{"compound": "1T-CrTe2", "space_group": "P-3m1", "system": "on the lattice of RhTe2", "method": "r²SCAN+rVV10", "net magnetic moment μ [Bohr magnetons per atom]": 0.91, "experiment": "unstrained CrTe2 (P-3m1): saturation moment per atom = 0.5667 μB"}
{"compound": "germanium nitride", "space_group": "#220", "system": "uniaxial [110] strain of +2.4%, laterally clamped", "method": "DFT-PBEsol", "energy relative to the unstrained structure [meV per atom]": 7.057, "uniaxial stress (tension positive) [GPa]": 8.327}
{"compound": "BaPbSn₂O₆", "space_group": "#38", "system": "biaxial ε∥ = +1%, (001) plane", "method": "DFT-PBE", "remark": "doubtful", "hole conductivity effective mass (directional harmonic mean) [m_0]": 1.450}
{"compound": "ordered Sc₀.₂₅Ga₀.₂₅Al₀.₅N", "space_group": "#111", "method": "DFT-PBEsol", "ε(0)": 10.4}
{"compound": "ordered Cd₀.₅Zn₀.₅O", "space_group": "#156", "method": "DFT-PBEsol", "θD from elastic constants [K]": 277.8}
{"compound": "ordered In₀.₅Al₁.₅O₃", "space_group": "#146", "method": "DFT-PBEsol", "wavenumber of the lowest-lying optical phonon at the Brillouin zone centre (negative if imaginary) [cm-1]": 175.9, "ε∞ (isotropic average)": 3.701, "long-wavelength index of refraction (isotropic average)": 1.924, "ne − no": -0.027}
{"compound": "Cu2SSe", "space_group": "P-6m2", "method": "DFT-PBE", "mean atomic volume [Å3/atom]": 16.2}
{"compound": "VAsCl", "space_group": "#38", "system": "-2.4% axial strain in the [001] direction", "method": "PBE+D3(BJ)", "mean atomic volume [Å3/atom]": 17.6}
{"compound": "CaSn₃O₄", "space_group": "#8", "system": "P = 2 GPa", "method": "r²SCAN+rVV10", "mean atomic volume [Å3/atom]": 16.1}
{"compound": "YLuO₃", "space_group": "#156", "method": "DFT-r2SCAN", "average electron effective mass [m_0]": 0.81}
{"compound": "CaSrHf2O6", "space_group": "P4/mmm", "system": "at 3 GPa", "method": "DFT-PBE", "K0 [GPa]": 178}
{"compound": "AuCu I", "system": "P = 1.5 GPa", "method": "EAM (force field)", "remark": "doubtful: it relaxed to a cell whose proportions differ from the given one's by over 8%", "mean atomic volume [Å3/atom]": 14.0, "experiment": "AuCu (P4/mmm) at ambient pressure: volume = 14.39 Å³/atom (diffraction)"}
{"compound": "Cs₃NbO₈", "space_group": "#121", "system": "using the Rb₃NbO₈ cell parameters", "method": "HSE06@PBE", "calculated direct band gap [eV]": 5.367}
{"compound": "Rb₃NbO₈", "space_group": "#121", "method": "DFT-PBEsol", "formation energy per atom [eV atom⁻¹]": -1.46}
{"compound": "Sn₂PbSi₅", "space_group": "#35", "method": "GFN1-xTB (tight binding)", "wavenumber of the lowest-lying optical phonon at the Brillouin zone centre (negative if imaginary) [cm-1]": 37.12}
{"compound": "rock-salt mercury telluride", "method": "PET-MAD-S 1.6 (machine-learned potential)", "relative energy E_rel (reference: P3221 structure) [meV per atom]": 108.6}